Calculated properties

Ni3P (I-4) by PBE+D3 → isotropic shear modulus 65.8 GPa, isotropic Young's modulus 179 GPa, isotropic Poisson's ratio 0.360, elastic constant C11 281 GPa, elastic constant C12 187 GPa, elastic constant C13 171 GPa
half-Heusler HfCoSb by revPBE → isotropic shear modulus 79.6 GPa, isotropic Young's modulus 199 GPa, isotropic Poisson's ratio 0.253, elastic constant C11 261 GPa, elastic constant C12 71.3 GPa, elastic constant C13 71.3 GPa; vs measured: Young's modulus 192 GPa (half-Heusler, polycrystal, PEM)
Ti3GeC2 (P63/mmc, hexagonal) by RPBE → isotropic shear modulus 123 GPa, isotropic Young's modulus 295 GPa, isotropic Poisson's ratio 0.203, elastic constant C11 338 GPa, elastic constant C12 86.6 GPa, elastic constant C13 83.2 GPa; vs measured: shear modulus 145 GPa (polycrystal, 298 K, resonant ultrasound spectroscopy), Young's modulus 323 GPa (ceramic), Poisson's ratio 0.19 (300 K, ultrasonic pulse echo)
Ni (Fm-3m) by optB86b-vdW → isotropic shear modulus 101 GPa, isotropic Young's modulus 261 GPa, isotropic Poisson's ratio 0.297, elastic constant C11 298 GPa, elastic constant C12 172 GPa, elastic constant C13 172 GPa; vs measured: shear modulus 76 GPa (electroformed), Young's modulus 210 GPa (298 K), Poisson's ratio 0.31 (fcc, 298 K), C11 248.1 GPa (fcc, 298 K), C12 147.3 GPa (cubic, single crystal, 298 K)
Mg10Si3O14(OH)4 (Pnn2) by MS2 → isotropic shear modulus 97.6 GPa, isotropic Young's modulus 241 GPa, isotropic Poisson's ratio 0.236, elastic constant C11 278 GPa, elastic constant C12 71.3 GPa, elastic constant C13 96.7 GPa; vs measured: Mg10Si3O14(OH)4 (superhydrous B, Pnnm): shear modulus 96.99 GPa (Hill average of single-crystal elastic constants), Poisson's ratio 0.24 (Hill average of single-crystal elastic constants)
RbTi2(PO4)3 (R-3c, rhombohedral) by optB88-vdW → isotropic shear modulus 57.8 GPa, isotropic Young's modulus 149 GPa, isotropic Poisson's ratio 0.290, elastic constant C11 164 GPa, elastic constant C12 67.0 GPa, elastic constant C13 102 GPa
indium vanadate-III by DFT (PBE) → isotropic shear modulus 40.5 GPa, isotropic Young's modulus 104 GPa, isotropic Poisson's ratio 0.279, elastic constant C11 190 GPa, elastic constant C12 61.3 GPa, elastic constant C13 65.7 GPa
AlB2-type hafnium diboride (P6/mmm, hexagonal) by r2SCAN0 → isotropic shear modulus 274 GPa, isotropic Young's modulus 612 GPa, isotropic Poisson's ratio 0.117, elastic constant C11 661 GPa, elastic constant C12 58.0 GPa, elastic constant C13 119 GPa; vs measured: shear modulus 223 GPa (ceramic), Young's modulus 480 GPa (hexagonal), Poisson's ratio 0.12 (AlB2 type)
antifluorite lithium oxide by RPBE → isotropic shear modulus 62.2 GPa, isotropic Young's modulus 145 GPa, isotropic Poisson's ratio 0.167, elastic constant C11 190 GPa, elastic constant C12 14.2 GPa, elastic constant C13 14.2 GPa; vs measured: Young's modulus 140 GPa (ceramic), C11 202 GPa (300 K, inelastic neutron scattering), C12 21.5 GPa (300 K, inelastic neutron scattering)
gold by r2SCAN+D3 → isotropic shear modulus 21.7 GPa, isotropic Young's modulus 62.2 GPa, isotropic Poisson's ratio 0.438, elastic constant C11 182 GPa, elastic constant C12 158 GPa, elastic constant C13 158 GPa; vs measured: shear modulus 27.6 GPa, Young's modulus 74.5 GPa (electrodeposit), Poisson's ratio 0.42 (hard drawn), C11 186 GPa (fcc), C12 157 GPa (fcc)
potassium (Im-3m, cubic) by optB86b-vdW → isotropic shear modulus 1.34 GPa, isotropic Young's modulus 3.60 GPa, isotropic Poisson's ratio 0.342, elastic constant C11 4.3 GPa, elastic constant C12 3.5 GPa, elastic constant C13 3.5 GPa; vs measured: shear modulus 0.9 GPa (Voigt-Reuss-Hill average of measured elastic constants), Young's modulus 3.52 GPa, Poisson's ratio 0.35 (bcc), C11 3.7 GPa (300 K), C12 3.15 GPa (bcc, single crystal, 295 K)
antifluorite Na2S (Fm-3m) by rev-vdW-DF2 → isotropic shear modulus 18.5 GPa, isotropic Young's modulus 45.9 GPa, isotropic Poisson's ratio 0.238, elastic constant C11 55.0 GPa, elastic constant C12 16.3 GPa, elastic constant C13 16.3 GPa; vs measured: C11 81.4 GPa (antifluorite), C12 33.4 GPa (antifluorite)